{"formula": "HfCuIn", "sg": "P-62m", "xc": "r2SCAN-L", "calculated bandgap energy [eV]": 0.00}
{"formula": "L11 PtCu", "sg": "R-3m", "case": "-1.5% uniaxial strain along [11-20], other dimensions held", "xc": "AM05", "calculated bandgap energy [eV]": 0.00}
{"formula": "TaTi3Si4C8", "sg": "R3m", "case": "at 4 GPa", "xc": "HSE06", "calculated bandgap energy [eV]": 0.00}
{"formula": "wurtzite GaP", "sg": "P63mc", "case": "+4.5% shear strain between [1-100] and [0001]", "xc": "B1WC", "calculated bandgap energy [eV]": 2.06, "experiment": "GaP (P63mc): band gap = 2.19 eV (nanostructure, film, 10 K, photoluminescence excitation)"}